Simulation summary

LiSrAs [Pnma] by r2SCAN => atomic volume 23.2 Å3/atom; vs measured: volume = 23.13 Å³/atom (295 K, diffraction)
SrHgHf2O6 [R32] by r2SCAN => total magnetic moment per atom 0.00 μB per atom
BaS·2H2O [P4mm] by HSE06 => computed VBM–CBM gap 4.78 eV
MnBO3 [C2/c] by a learned potential, at 300 K with vibrations, on a structure that the potential relaxed and DFT didn't => finite-temperature volume V at 300 K (MLIP, vibrations included) 9.03 Å3/atom
Ba2Mn2P2O [R-3m] by r2SCAN => largest site-resolved magnetic moment 3.86 μ_B, saturation magnetization 0.00 T, abs(P(EF)) 0.0 %, ferromagnetic stabilization energy relative to the lowest competing magnetic order -350 meV per magnetic atom
K3Mn2Sb3O12 [P1] by r2SCAN+U => computed VBM–CBM gap 1.47 eV
Ba4PdF10 [I4/m], spin polarisation off by HSE06 => computed VBM–CBM gap 4.49 eV
KMgInSb2 [I-4m2] by r2SCAN+rVV10, from the elastic constants => longitudinal elastic wave velocity of the polycrystalline aggregate 2.93 km s⁻¹, polycrystalline shear wave velocity vs 1.51 km s⁻¹, Debye temperature θD calculated from elastic constants 146 K
Y2CuO2Se2 [P-4m2] by PBE => total magnetic moment per atom 0.00 μB per atom
KNbF6 [Cmcm] by PBE => atomic volume 27.5 Å3/atom; vs measured: KNbF6 (P-4c2): volume = 16.85 Å³/atom (diffraction)
GeTa2O7 [Cc] by PBE => computed direct band gap 3.39 eV
Li5Zn6Sc3S13 [P3m1] by r2SCAN => calculated density 3.28 g/cm3, energy relative to competing phases 34 meV per atom, cohesive energy (E_coh) 3.96 eV/atom